Simulation summary

When ordered SnS₁.₅Se₀.₅ in Cm, no. 8 is calculated with GLLB-SC (remark: doubtful), the average electron effective mass is 0.36 m_0.
When Rh2O3(II)-type alumina (010) (7.2 Å film) is calculated with optB88-vdW, the electron affinity χ is 4.27 eV. As measured, Al2O3 (phase not stated) has an electron affinity of 1.35 eV.
When a film with its surfaces parallel to the (111) planes of zirconium (about 10 Å thick, with Ti for the outermost Zr) is calculated with DFT (r2SCAN), the work function is 3.81 eV.
We ran DFT (PBE) on As substituting for Si (site 1 of 4) in Pt3PdSi4 in Pm (12.5% As) and found that its unit-cell edge length a is 5.686 Å, its cell parameter along the b axis is 3.630 Å, its c-axis length is 6.058 Å, its average nearest-neighbor distance at the 8-coordinate dopant site is 2.710 Å and its atomic volume change ΔΩ/Ω_0 is 2.180 %.
We ran PBE+D3(BJ) on Cs4AgAu3O4 in Fmm2 and found that its ΔH_f is -0.90 eV atom⁻¹.
When a sheet of Ga2SeS in P3m1 (3 layers) is calculated with PBE+D3(BJ) (remark: doubtful), the electron affinity χ is 4.53 eV.
We ran PBEsol0 on a 2D form of bismuth telluride in R-3m, no. 166 (2 layers) and found that its VBM depth below vacuum is 5.57 eV. In the lab, Bi2Te3 (R-3m) shows an ionisation energy of 5.3 eV (photoemission threshold).
When MoB2 in P63/mmc is calculated with PET-OMAD-S (machine-learned potential), the V/N is 9.3 Å³/atom. When MoB2 (P6/mmm) is measured, the volume is 8.27 Å³/atom (diffraction).
When a neutral S vacancy in galena (PbS) in Fm-3m (32-atom cell, Pb-rich) is calculated with rSCAN, the defect formation enthalpy ΔH_f is 1.06 eV.
When CaZrO3 in P3m1 is calculated with rigid-ion Morse (force field), the single-crystal elastic constant C11 is 221.2 GPa, the single-crystal elastic constant C12 is 272.8 GPa, the single-crystal elastic constant C13 is 94.09 GPa, the single-crystal elastic constant C33 is 141.3 GPa and the single-crystal elastic constant C44 is 81.70 GPa.
We ran PBE+D3 on Al on the Ge site (site 1 of 3) in ordered Si₁.₅Ge₁.₅N₄ in Pm, no. 6 (1 in 6) (remark: doubtful: the moment doesn't fit the electron count, so bands are partly filled on this k-mesh) and found that its total magnetization of the cell is 0.736 μB and its largest on-site spin moment is 0.240 μB.
We ran DFT (PBEsol) on tungsten diphosphide (100) in C2/m, no. 12 (11.1 Å film) and found that its work function is 4.69 eV.
We ran rev-vdW-DF2 on a neutral O vacancy (4-fold site) in MgPb3O4 in P4mm (32-atom cell) and found that its mean radial displacement of the defect's first coordination shell (positive outward) is -0.067 Å and its maximum host-atom displacement is 0.147 Å.
We ran DFT (r2SCAN) on TiGe₂O₆ (001) in C2, no. 5 (11.6 Å film) (remark: doubtful: the cells may differ in a second way, such as a distortion that only some of them made, so their differences needn't come from the stated change) and found that its VBM depth below vacuum is 8.75 eV.
We ran DFT (PBEsol) on a neutral native Na interstitial in sodium disulfide in P31m, no. 157 (36-atom cell) (remark: doubtful) and found that its total magnetization of the cell is 0.003 μB and its largest on-site spin moment is 0.000 μB.
When a neutral Se-on-Ge antisite defect (site 1 of 2) in a sheet of GeAsSe (24-atom cell) is calculated with PBE+D3(BJ) (remark: doubtful), the VBM depth below vacuum is 4.93 eV.
We ran DFT (PBEsol) on Ga₄InAlAs₆ (010) in Cm, no. 8 (6.1 Å film) and found that its electron affinity χ is 4.97 eV.
We ran DFT (r2SCAN) on indium nitride (10-10) (12.3 Å film) and found that its VBM depth below vacuum is 5.27 eV.
When a 2D form of indium monosulfide is calculated with r2SCAN+D3(BJ), the electron affinity χ is 4.52 eV.
When ordered Ba₀.₅Sr₀.₅HfO₃ in Fm-3m, no. 225 is calculated with DFT (PBEsol) (remark: doubtful), the hole conductivity effective mass (directional harmonic mean) is 1.211 m_0.
When a sheet of In2SeS in P3m1 (1 layer) is calculated with HSE06@PBE, the theoretical minimum direct band gap is 2.530 eV.
We ran DFT (LDA) on a 2D form of HfSnO₃ in R-3, no. 148 (2 layers) and found that its cleaving energy is 0.27 J m-2.
We ran hybrid DFT (HSE06) on ordered CdS₀.₈₇₅Se₀.₁₂₅ in Cmmm, no. 65 and found that its theoretical largest E_g near the Fermi energy is 0.874 eV and its theoretical energy gap between occupied and unoccupied states is 0.874 eV.
We ran hybrid DFT (HSE06) on Mg₆S₅Se in P3m1, no. 156 and found that its theoretical largest E_g near the Fermi energy is 3.804 eV and its theoretical energy gap between occupied and unoccupied states is 3.804 eV.
We ran DFT (PBE) on the (110) surface of chalcopyrite ZnGeAs2 in I-42d (10.2 Å film) and found that its electron affinity χ is 4.52 eV. In experiments on ZnGeAs2 (chalcopyrite, I-42d), the electron affinity is 4.2 eV.
We ran HSE06@PBE on the (100) surface of AlTaO4 in I-4m2 (7.6 Å film) and found that its VBM depth below vacuum is 8.16 eV.
We ran DFT (PBE) on Hg₂CdTe₃ (010) in Imm2, no. 44 (20.7 Å film) and found that its VBM depth below vacuum is 4.96 eV.
When a 2D form of vanadium diselenide in P-3m1, no. 164 (1 layer) is calculated with vdW-DF-cx, the magnetic moment is 0.16 μB/atom.
We ran MACE-MPA-0 (machine-learned potential) on a neutral Li interstitial defect in Zn₅MgO₆ in P3m1, no. 156 (36-atom cell, from the pure elements) and found that its defect formation enthalpy ΔH_f is -0.11 eV.
We ran vdW-DF-C09 on Ti₅S₈ in C2/m, no. 12 and found that its mean density of states in a window of roughly ±0.4 eV centred on E_F is 0.519 states/eV per atom.
We ran DFT (PBEsol) on Hf₃C₂N in C2/m, no. 12 and found that its ΔH_f is -1.41 eV atom⁻¹.
When In₂SbBi (010) in P2₁/m, no. 11 (7.2 Å film) is calculated with DFT (PBEsol), the surface formation energy is 0.48 J m-2.